Computed values

| Formula | Space group | System | experiment | Method | Result |
|---|---|---|---|---|---|
| Ba2RaAsAt3 | No. 47 | - | - | r2SCAN meta-GGA | net magnetic moment μ 0.00 Bohr magnetons per atom |
| SnCo2Ti2 | No. 127 | - | - | r2SCAN meta-GGA | V/N 14.8 Å³ per atom |
| manganese trifluoride | No. 65 | - | MnF3 (C2/c): volume 12.55 Å³/atom (diffraction) | r²SCAN+U | V/N 15.1 Å³ per atom |
| cesium hexafluoroantimonate | No. 156 | - | - | PBE0 | net magnetic moment μ 0.00 Bohr magnetons per atom |
| Fe2CuKO4 | No. 4 | transition: Néel | - | PBE force theorem, mean field | mean-field Néel temperature from the magnetic force theorem 2409 K |
| GaPd2SrGe | No. 107 | - | - | r2SCAN meta-GGA | V/N 20.1 Å³ per atom |
| vanadium ferrite | No. 74 | element: V | - | PBEsol+U+V (U and V by linear response) | largest magnetic moment on any atom calculated with PBEsol+U+V 3.69 μ_B |
| Hf3Ba2O8 | No. 119 | - | - | r²SCANh | net magnetic moment μ 0.00 Bohr magnetons per atom |
| HgTl2GeS4 | No. 31 | - | - | HSE06 hybrid DFT | theoretical smallest direct gap 2.30 eV |
| Cu2Eu4S5 | No. 164 | - | - | DFT (PBE) | theoretical bandgap energy 0.00 eV |
| Na2GeSi | No. 15 | - | - | r2SCAN meta-GGA | V/N 24.1 Å³ per atom |
| SrBa3B8O16 | No. 3 | - | - | r²SCAN+rVV10 | net magnetic moment μ 0.00 Bohr magnetons per atom |